Crystal & Space group & Case & Method & Result & lab value \\
\hline
2H delafossite copper aluminum oxide & - & +1% (11$\bar{2}$0) biaxial strain & DD-RSH-CAM & calculated minimum vertical band gap 5.078 eV & - \\
Sn$_{3}$HfO$_{8}$ & C222, No. 21 & - & DFT-HSE06 & calculated minimum vertical band gap 4.280 eV & - \\
Al$_{2}$ScN$_{3}$ & I$\bar{4}$m2, No. 119 & [100] axis strained uniaxially by -0.75% & RS-DDH & calculated minimum vertical band gap 3.855 eV & - \\
ordered InSb$_{0.5}$P$_{0.5}$ & P$\bar{4}$m2, No. 115 & - & DFT-HSE06 & calculated minimum vertical band gap 0.357 eV & - \\
Ba$_{2}$AlTaO$_{6}$ (barium aluminum tantalate) & P4/mmm, No. 123 & - & DFT-HSE06 & calculated minimum vertical band gap 2.725 eV & - \\
HgAg$_{2}$GeS$_{2}$Te$_{2}$ & C2, No. 5 & [010] axis strained uniaxially by -1.5% & r²SCANh & calculated minimum vertical band gap 0.743 eV & - \\
Sn$_{2}$CdMgSb$_{4}$ & I$\bar{4}$, No. 82 & - & DFT-HSE06 & calculated minimum vertical band gap 0.585 eV & - \\
Y$_{2}$CF$_{2}$ & P$\bar{3}$m1, No. 164 & - & DFT-HSE06 & calculated minimum vertical band gap 2.170 eV & - \\
HgBeMg$_{2}$S$_{4}$ & R3m, No. 160 & - & AM05 & calculated minimum vertical band gap 1.246 eV & - \\
GaSnAgF$_{6}$ & P312, No. 149 & - & HSE03 & calculated minimum vertical band gap 4.353 eV & - \\
Mg2SnZn2Te5 & Imm2 & - & DSH & calculated minimum vertical band gap 2.169 eV & - \\
rutile germanium dioxide & P4$_{2}$/mnm, No. 136 & [110] axis strained uniaxially by +2.4% & DFT-PBEsol & calculated minimum vertical band gap 1.490 eV & unstrained GeO2 (rutile, P42/mnm): band gap = 4.68 eV (10 K, optical absorption) \\
Cs2Na2SeTe & P4mm & - & DFT-PBEsol & calculated minimum vertical band gap 2.083 eV & - \\
Ag$_{2}$TeI$_{6}$ & P$\bar{3}$1m, No. 162 & - & DD-RSH-CAM & calculated minimum vertical band gap 2.576 eV & - \\
2H-SnS2 & P-3m1 & +1.5% shear strain between [11-20] and [1-100] & HSE06+D3(BJ) & calculated minimum vertical band gap 2.765 eV & unstrained SnS2 (P-3m1): smallest direct gap = 2.88 eV (optical measurement) \\
M-type LuTaO4 & C2/c & - & DFT-PBEsol & calculated minimum vertical band gap 4.113 eV & - \\
hafnium zirconium titanium sulfide HfZrTiS₆ & Cm & +2.4% [010] uniaxial strain, lateral dimensions fixed & HSE06+D3(BJ) & calculated minimum vertical band gap 1.405 eV & - \\
Cd$_{4}$CsP$_{2}$As & P4/mmm, No. 123 & - & SCAN0 & calculated minimum vertical band gap 1.863 eV & - \\
SeO$_{2}$ (selenium dioxide) & P4$_{2}$/mbc, No. 135 & -3% (001) biaxial strain, out-of-plane dimension fixed & HISS & calculated minimum vertical band gap 6.021 eV & - \\
half-Heusler RuTaSb & - & - & DFT-HSE06 & calculated minimum vertical band gap 2.619 eV & - \\
HfO2 & Pbca & - & DFT-HSE06 & calculated minimum vertical band gap 5.975 eV & HfO2 (phase not stated): smallest direct gap = 5.9 eV \\
ZnCd$_{3}$Mg$_{2}$O$_{6}$ & C2, No. 5 & - & DD-RSH-CAM & calculated minimum vertical band gap 4.045 eV & - \\
Sc$_{2}$Ag$_{2}$S$_{3}$Se & C2, No. 5 & +1% (001) biaxial strain & PBEsol0 & calculated minimum vertical band gap 3.714 eV & - \\
ScAgSiSe$_{4}$ & I$\bar{4}$, No. 82 & - & WC & calculated minimum vertical band gap 1.664 eV & - \\
Al$_{2}$GaLuSe$_{6}$ & R3m, No. 160 & - & DFT-PBEsol & calculated minimum vertical band gap 0.532 eV & - \\
TiY$_{2}$CaO$_{6}$ & R3, No. 146 & - & GW (G₀W₀@HSE06) & calculated minimum vertical band gap 6.278 eV & - \\
chalcopyrite CuBSe2 & I-42d & -3% biaxial strain in the (100) plane & DFT-HSE06 & calculated minimum vertical band gap 2.159 eV; energy difference ΔE with respect to the unstrained lattice 14.84 meV atom⁻¹; direction-averaged in-plane stress σ$_{ip}$ (positive for tension) -4.774 GPa & - \\
AlGaS$_{2}$Se & Cm, No. 8 & [010] axis strained uniaxially by +2.4% & GW (G₀W₀@HSE06) & calculated minimum vertical band gap 3.636 eV & - \\
CdRb$_{2}$F$_{2}$I$_{2}$ & I4/mmm, No. 139 & -1.5% (001) biaxial strain & PBEsol+D3(BJ) & calculated minimum vertical band gap 2.417 eV & - \\
Ca5Se4Te & I4/m & -3% biaxial strain in the (001) plane & M06 & calculated minimum vertical band gap 4.111 eV & - \\
otavite (CdCO3) & R-3c & - & DFT-HSE06 & calculated minimum vertical band gap 5.323 eV & - \\
ZnSe & P3m1 & +1% biaxial strain in the (0001) plane & DFT-HSE06 & calculated minimum vertical band gap 2.365 eV & unstrained ZnSe (F-43m): band gap = 2.58 eV (298 K) \\